Calculated properties

Crystal  Space group  Case  Method  Remark  Result  experimental value
NbSrPSe₂  P4/mmm, no. 123  -  SevenNet-l3i5 (machine-learned potential)  -  incompressibility 70 GPa  -
GaAuK₂F₆  C2/m, no. 12  -  hybrid DFT (HSE06)  -  calculated electronic band gap 4.87 eV  -
In₂PdNi  Pmm2, no. 25  (001) plane strained biaxially by +0.5%  DFT (PBEsol)  -  density of electronic states g(E) within roughly 0.4 eV on either side of the Fermi level 0.421 states/eV per atom; strain energy 0.515 meV/atom; average in-plane stress (σxx + σyy)/2 (tensile > 0) 0.946 GPa  -
Co₃IrZr₂Si₄  P-4m2, no. 115  -  PET-OMat-S (machine-learned potential)  -  G_VRH 77.84 GPa; Young's modulus E in the Hill approximation 204.8 GPa; elastic stiffness coefficient c11 280.4 GPa; elastic stiffness coefficient c12 130.8 GPa; elastic stiffness coefficient c13 139.2 GPa; elastic stiffness coefficient c33 286.1 GPa  -
FePt4AgGa2  P4/mmm  -  MACE-MPA-0 (machine-learned potential)  not the ground state  incompressibility 168 GPa  -
indium monobismuthide (InBi)  P4/nmm, no. 129  (100) plane strained biaxially by -3.6%  hybrid DFT (HSE06)  -  calculated electronic band gap 0.00 eV  -
YbCo2Ga2  I4/mmm  -2% biaxial strain in the (001) plane  mBEEF  -  V/N 15.5 Å^3/atom  -
AlAuV₄Si₂  P-6m2, no. 187  -  DFT (PBEsol)  -  ΔEf 0.10 eV per atom  -
C₁₆H₆S₆  C2/c, no. 15  P = 1 GPa  r2SCAN+D3(BJ)  doubtful  effective mass of electrons 2.56 m_e  -
Ti3Nb3CN5  P3m1  -  MACE-MPA-0 (machine-learned potential)  -  incompressibility 289 GPa  -
Pt₂Sn₂TiSe₁₀  P3m1, no. 156  -1.2% uniaxial deformation along [1-100]  vdW-DF-cx  -  calculated electronic band gap 0.00 eV  -
2H-tantalum(IV) selenide  P6₃/mmc, no. 194  -1.2% uniaxial deformation along [1-100]  rev-vdW-DF2  -  density of electronic states g(E) within roughly 0.2 eV on either side of the Fermi level 0.813 states/eV per atom  -
Ni₂PtFe  P4/mmm, no. 123  -  EAM (force field)  without LO-TO splitting  highest-frequency Γ mode without LO–TO splitting 281 1/cm  -
Al₂Ga₅Sb₇  I-4m2, no. 119  -  LAK  -  effective mass of electrons 0.06 m_e  -
LiNb13O33  C2/m  +2.25% shear strain between [100] and [010]  r2SCAN+D3(BJ)  -  shear stress 0.394 GPa  -
C20H14MnO10  P-1  -  hybrid DFT (HSE06)  doubtful  reciprocal of the direction-averaged inverse hole effective mass 7.502 m_e  -
orthorhombic inverse perovskite Sr₃SiO  -  -  DFT (LDA)  -  calculated electronic band gap 0.25 eV  optical gap 0.84 eV (from a Tauc plot for a direct gap, at room temperature, by diffuse reflectance, on a pressed powder)
2H beta-gallium monoselenide  -  -1% uniaxial deformation along [11-20]  SCAN0  -  calculated electronic band gap 2.90 eV  unstrained GaSe (P63/mmc): band gap 2.0 eV
Cu2Ga2SeTe3  Amm2  -  PET-MAD-S 1.6 (machine-learned potential)  -  transverse acoustic velocity vT in polycrystalline form 1.988 km/s; Debye temperature derived from elastic moduli 223.1 K  -
PtMoTi₂  P4/mmm, no. 123  -  optB88-vdW  doubtful: the k-mesh, or the interpolation on it, may be too coarse  elastic stiffness coefficient c11 262.8 GPa; elastic stiffness coefficient c12 174.2 GPa  -
Pb₅Se₃Te₂  R-3m, no. 166  -  DFT (r2SCAN)  -  ΔEf -0.61 eV per atom  -
cubic Mn3Ga  Fm-3m  -  DFT (PBEsol)  -  V/N 11.6 Å^3/atom  -
FePdCo  Imm2, no. 44  -  MACE-MPA-0 (machine-learned potential)  -  V/N 13.1 Å^3/atom  -
MoV₂O₈  C2/m, no. 12  P = 2 GPa  DFT (r2SCAN)  -  V/N 12.3 Å^3/atom  MoV2O8 (Cmm2) at ambient pressure: volume 13.18 Å³/atom (diffraction)
PbTiScN  P6₃mc, no. 186  -  r2SCAN+SOC  doubtful  configurational energy relative to the ordered P-3m1 structure containing 0% unlike pairs 14.31 meV/atom  -
PbSnSe₂  -  sheet  HSE06@PBE  -  calculated electronic band gap 1.99 eV  -
Ge2S2SeTe  Cm  -  r2SCAN+rVV10  -  mass density 4.942 g/cc; average nearest-neighbor distance 2.459 Å; cell length a 14.14 Å; b-axis lattice constant 3.413 Å; c 6.390 Å; cell angle beta (conventional cell) 115.0 degrees  -
C₁₀H₆O₆  C2/c, no. 15  -  rVV10  -  min. optical phonon freq. at Γ (imag. as negative) 53.11 1/cm  -
GaHg₂CuSe₄  Aem2, no. 39  -  DFT (r2SCAN)  -  mass density 6.944 g/cc; average nearest-neighbor distance 2.478 Å; cell length a 8.433 Å; b-axis lattice constant 8.339 Å; c 11.57 Å  -
CoIrScGe  F-43m, no. 216  P = 10 GPa  PBEsol+DMFT  -  largest persistent d-electron local moment in the paramagnet 0.746 μ_B; max. d-shell μ_inst 1.499 μ_B; effective mass enhancement 2.334  -
In₂NiCu₃Au₂  Amm2, no. 38  -  DFT (PBEsol)  -  min. optical phonon freq. at Γ (imag. as negative) 45.01 1/cm  -
BiLu₅Te₄  Immm, no. 71  -  DFT (PBEsol)  -  V/N 26.8 Å^3/atom  -